At the SevenNet-l3i5 (machine-learned potential) level, In2GaAlO6 (P-6m2) (pressurized to 6 GPa) (remark: without LO-TO splitting) shows a highest optical phonon frequency at Γ of 705 cm-1. According to MACE-MPA-0 (machine-learned potential), SnPb4Si (P3m1) (remark: without LO-TO splitting) has a highest optical phonon frequency at Γ of 261 cm-1. According to DFT (PBE), KMgAs (P4/nmm) (-1.5% biaxial strain in the (100) plane) (remark: without LO-TO splitting) has a highest optical phonon frequency at Γ of 293 cm-1. At the PET-OMat-S (machine-learned potential) level, PbZnSe2 (R3m) (remark: without LO-TO splitting) shows a highest optical phonon frequency at Γ of 188 cm-1. At the PBE+D3(BJ) level, Al4Te2SeS (P3m1) (remark: without LO-TO splitting) shows a highest optical phonon frequency at Γ of 456 cm-1. According to DFT-LDA, CdCl2-type MnCl2 (remark: not the ground state; without LO-TO splitting) has a highest optical phonon frequency at Γ of 264 cm-1. Measurements on MnCl2 (R-3m) find a highest zone-centre phonon of 234.5 cm⁻¹ (298 K, A1g mode, Raman). At the PET-OMAD-S (machine-learned potential) level, Ru (remark: without LO-TO splitting) shows a highest optical phonon frequency at Γ of 254 cm-1. At the PET-MAD-S 1.6 (machine-learned potential) level, SiGe (Amm2) ((100) in-plane biaxial strain of +1.2%) (remark: without LO-TO splitting) shows a highest optical phonon frequency at Γ of 452 cm-1. Experimentally, Si0.5Ge0.5 (diamond-type random alloy, Fd-3m) has a highest zone-centre phonon of 490 cm⁻¹ (film, 300 K, Raman scattering). At the PET-OMAD-S (machine-learned potential) level, SrCu2TiSe4 (Ama2) (remark: without LO-TO splitting) shows a highest optical phonon frequency at Γ of 338 cm-1. At the PET-OMAD-S (machine-learned potential) level, B2NP (R3m) (+1.5% biaxial strain in the (0001) plane) (remark: without LO-TO splitting) shows a highest optical phonon frequency at Γ of 989 cm-1. At the DFT (PBE) level, zinc-blende CdSe (F-43m) (+2% biaxial strain in the (001) plane) (remark: without LO-TO splitting) shows a highest optical phonon frequency at Γ of 156 cm-1. Experiment gives unstrained CdSe (zincblende, F-43m) a zone-centre TO phonon of 169 cm⁻¹ (300 K). According to PET-OMAD-S (machine-learned potential), LaIrP (I4_1md) ((110) in-plane biaxial strain of -2.25%) (remark: without LO-TO splitting) has a highest optical phonon frequency at Γ of 370 cm-1.